Simulation summary

AM05 predicts that As3Mg2RbZn2 [P-4m2] has an E_form of -0.4 eV/atom.
r2SCAN gives ordered Mg0.25Hg0.75S0.25Te0.75 [R3m] an E_form of -0.4 eV/atom.
LDA predicts that AuHf4Pt3 [Pm] has an E_form of -1.0 eV/atom.
WC gives In2AlNAs2 [P-3m1] an E_form of 0.1 eV/atom.
HSE06 gives CoIrMgSn [F-43m] an E_form of -0.4 eV/atom.
rev-vdW-DF2 predicts that Au2CoSn [Fm-3m] (remark: not the ground state) has an E_form of 0.2 eV/atom.
HSE06 gives Br2Cl4TeTl2 [I4/mmm] an E_form of -0.8 eV/atom.
PET-OMAD-S+D3(BJ) (machine-learned potential) predicts that In6SSe5 [P3m1] has an E_form of -0.5 eV/atom.
BEEF-vdW gives AgCoO6Y2 [R-3] (remark: doubtful: it includes the strain energy of another functional's geometry) an E_form of -2.0 eV/atom.
r2SCAN gives CsAuF4 [P4/mmm] an E_form of -1.8 eV/atom.
rSCAN gives Br6TiZn [R-3] (remark: doubtful: it includes the strain energy of another functional's geometry) an E_form of -1.2 eV/atom.
r2SCAN+rVV10 gives AlAsB3P3 [Pmm2] an E_form of -0.3 eV/atom.
PBEsol gives Mg5NbO6 [C2/m] (remark: doubtful: a missing or small moment may come from starting with too little spin, or none) an E_form of -2.4 eV/atom.
MACE-MPA-0 (machine-learned potential) gives HfPd8 [I4/mmm] an E_form of -0.4 eV/atom.
PBEsol predicts that Sc6InBAl4N12 [Cm] has an E_form of -1.3 eV/atom.
SevenNet-l3i5 (machine-learned potential) gives Hf2SnV [P4/mmm] (remark: doubtful: it relaxed to a cell whose proportions differ from the given one's by over 8%) an E_form of -0.2 eV/atom.
As measured, In7Pd3 (Im-3m) has a formation enthalpy of -430 kJ/mol (300 K, high-temperature direct drop calorimetry). AM05 gives In7Pd3 [Im-3m] (remark: doubtful: it includes the strain energy of another functional's geometry) an E_form of -0.4 eV/atom.
When Sr3Al2O6 (Pa-3) is measured, the formation enthalpy is -3544.7 kJ/mol (298 K). PBEsol predicts that tristrontium aluminate [I4/mmm] has an E_form of -3.0 eV/atom.
r2SCAN predicts that Co3Mo4Pt3 [P3m1] has an E_form of 0.1 eV/atom.
r2SCAN predicts that Fe3Ni4 [R3] has an E_form of 0.0 eV/atom.
PBEsol predicts that Ag2SnTe3 [Cmc21] has an E_form of -0.1 eV/atom.
MS-B86bl predicts that Ag4Au3 [I4/mmm] (remark: doubtful: it includes the strain energy of another functional's geometry) has an E_form of 0.0 eV/atom.
LDA predicts that Ge3SeTe2 [P3m1] has an E_form of -0.1 eV/atom.
r2SCAN gives LiRu3Y2 [R-3m] an E_form of -0.2 eV/atom.
BEEF-vdW predicts that AlGa2NSb2 [P3m1] has an E_form of 0.1 eV/atom.
PBEsol predicts that Ca4ClFN4 [C2] has an E_form of -1.5 eV/atom.
PET-OMat-S (machine-learned potential) predicts that Br6HfSe2Zn3 [P21/c] has an E_form of -1.1 eV/atom.
r2SCAN gives Al3CuNiPtZr3 [P-6] an E_form of -0.8 eV/atom.
PBEsol predicts that Co9Cu5 [Amm2] has an E_form of 0.1 eV/atom.
SG4 predicts that CaPtSn [P213] has an E_form of -0.7 eV/atom.
HSE06 gives CaSF [C2/m] an E_form of -2.6 eV/atom.
HSE06 predicts that Pb4S4SeZn [R3m] has an E_form of -0.5 eV/atom.